r2SCAN+rVV10 predicts that Rb2Hg3Br8 [Cm] has a bulk modulus of 11 GPa.

r2SCAN predicts that Y2Hf2N3 (10-17) [R-3m] has a work function of 2.86 eV.

r2SCAN+rVV10 gives a neutral In vacancy in In4Se3S2 [C2/m] (In-rich) a formation energy of 0.27 eV.

r2SCAN gives Li3LaBi2 [P-3m1] a formation enthalpy of -0.89 eV per atom.

HSE06+D3 gives Ta3SeI7 [P6_3mc] a volume per atom of 28.9 Å³ per atom.

band alignment (HSE06, as a correction to r2SCAN+rVV10) predicts that LiIn2S3Br (01-12) [R-3m] has a CBM energy above the H⁺/H₂ level at pH 7 (HSE06) of 0.13 eV, a HSE06 driving force for water oxidation at pH 7 of 1.35 eV and a lesser of the H₂ and O₂ evolution margins in neutral water at the lowest-energy facet with the HSE06 hybrid functional of 0.13 eV.

r2SCAN predicts that Chevrel-phase Mo3Se4 has a volume per atom of 22.2 Å³ per atom. In experiments on it, the volume is 21.06 Å³/atom (diffraction).

r2SCAN predicts that LaMgAg [P-62m] has a bulk modulus of 50 GPa.

r2SCAN predicts that the Va_Al⁰ defect in MgPtAl2 [Cmcm] has a vacancy-induced Δμ_tot of 0.00 μB.

r2SCAN predicts that BaPt3Si [P4mm] has a formation enthalpy of -0.90 eV per atom.

r2SCAN gives HfPt5Si [P4/mmm] a net magnetization of 0.00 Bohr magnetons per atom.

r2SCAN gives Y2AgGa [Fm-3m] a D_calc of 6.29 g/cm³, an energy above the convex hull of competing phases of 22 meV/atom, an atomization energy per atom of 4.01 eV per atom and a density of states at the Fermi energy of 0.57 per eV per atom.

r2SCAN+rVV10 gives CuMg2InSe4 [I-42m] a weighted surface energy of the Wulff shape of 0.61 J m-2, a percentage area of the main crystallographic form in the equilibrium habit of 55 %, a flatness of the equilibrium crystal shape of 1, an elongation of the Wulff polyhedron of 1.08, a Wulff crystal sphericity of 0.922 and a formation energy E_f of 5 nm NPs of -0.850 eV per atom.

HSE06 gives MgGa2GeN4 [I-42m] a calculated minimum direct band gap of 3.45 eV, a calculated electronic band gap Eg with SOC included of 3.44 eV, a D_calc of 5.27 g/cm³ and an energy above the convex hull of competing phases of 26 meV/atom.

PBEsol predicts that Sc2Ni2In [P4/mbm] has a bulk modulus of 110 GPa.

r2SCAN+rVV10, against HSE06's band edges gives the Zn_Sc defect in Ba3ScBi3 [Cmce] an acceptor ionization energy of 0.24 eV, a depth of the deepest CTL from the closest band edge of 0.24 eV, a peak emission energy Eem of the defect of 0.80 eV and a classical capture barrier of 0.81 eV.

r2SCAN predicts that the (01-11) surface of alpha-Ta2C [P-3m1] has an Ead of H using r²SCAN of -1.47 eV, an Ead of Cl using r²SCAN of -2.66 eV and a difference in adsorption energies (H minus Cl) at the r²SCAN level of 1.19 eV.

LDA gives Bi3TeS6 (10-1) [P2_1/m] a surface energy σ of 0.31 J m-2.

r2SCAN predicts that Cs3Tl2I7 [I4/mmm] has a D_calc of 4.66 g/cm³, an energy above the convex hull of competing phases of 31 meV/atom, an atomization energy per atom of 2.38 eV per atom and a density of states at the Fermi energy of 0.21 per eV per atom.

r2SCAN predicts that TiTaSi [Fddd] has a D_calc of 9.02 g/cm³, an energy above the convex hull of competing phases of -2 meV/atom, an atomization energy per atom of 6.42 eV per atom and a density of states at the Fermi energy of 0.66 per eV per atom.

r2SCAN+rVV10 predicts that Ag2HgSiTe3S (110) [Cm] has a surface energy σ of 0.37 J m-2.

r2SCAN gives FeGa15Si16O48 [P31m] a volume per atom of 11.4 Å³ per atom.

r2SCAN gives Y4O4S3 [Amm2] a D_calc of 4.61 g/cm³, an energy above the convex hull of competing phases of 27 meV/atom and an atomization energy per atom of 6.51 eV per atom.

r2SCAN gives SrPt3ZnB [P6/mmm] a D_calc of 12.67 g/cm³, an energy above the convex hull of competing phases of -42 meV/atom, an atomization energy per atom of 5.23 eV per atom and a density of states at the Fermi energy of 0.28 per eV per atom.